First-principles data

| formula | symmetry | experiment | method | volume per atom [Å³/atom] |
|---|---|---|---|---|
| Ta3AsTe3 | P63/m | - | DFT (PBEsol) | 23 |
| LiTh2Si2 | P4/mbm | - | DFT (r2SCAN) | 23 |
| Cu₂GeS₃ | Imm2 | - | DFT (r2SCAN) | 18 |
| Hg₂Ca₁₃ | P1̄ | - | DFT (r2SCAN) | 39 |
| GaZn₂Ba₆ | Fmmm | - | r²SCAN+rVV10 | 43 |
| Sc₁₁Ge₁₀ | I4/mmm | - | DFT (PBEsol) | 19 |
| In2VO5 | Pnma | volume 11.62 Å³/atom (diffraction) | hybrid DFT (HSE06) | 12 |
| ZnNi₂Tb₂ | Immm | - | DFT (r2SCAN) | 18 |
| CdHgMg₂S₄ | I4̄2m | - | hybrid DFT (HSE06) | 24 |
| Ga₃ScO₆ | R3 | - | r²SCAN+U | 10 |
| Al₄CuPt | P4/mmm | - | DFT (r2SCAN) | 16 |
| Hg₇WAs₁₆ | P1 | - | r²SCAN+rVV10 | 25 |
| CoPd2 | Immm | - | DFT (r2SCAN) | 14 |
| Cd₂SrCl₆ | Pbcn | - | r²SCAN+rVV10 | 25 |
| GaCsO₂ | I4̄2d | - | DFT (r2SCAN) | 18 |
| CrB-type SrGe | - | volume 28.46 Å³/atom (diffraction) | r²SCAN+rVV10 | 28 |
| tetragonal InTlSe₂ | - | volume 27.90 Å³/atom (diffraction) | hybrid DFT (HSE06) | 29 |
| Ti4CoBi2 | I4/mcm | - | r²SCAN+rVV10 | 19 |
| TiMn₃Ba₄O₁₂ | R3̄m | - | DFT (r2SCAN) | 13 |
| BeCdSn2As4 | I-4 | - | DFT (r2SCAN) | 25 |
| KGaTe2 | I4/mcm | - | r²SCAN+rVV10 | 31 |
| Y₂SeS | R3m | - | DFT (PBEsol) | 22 |
| LaLiSb | P6̄m2 | - | r²SCAN+rVV10 | 26 |
| SnAg₁₆Ge₇O₂₄ | P1 | - | hybrid DFT (HSE06) | 15 |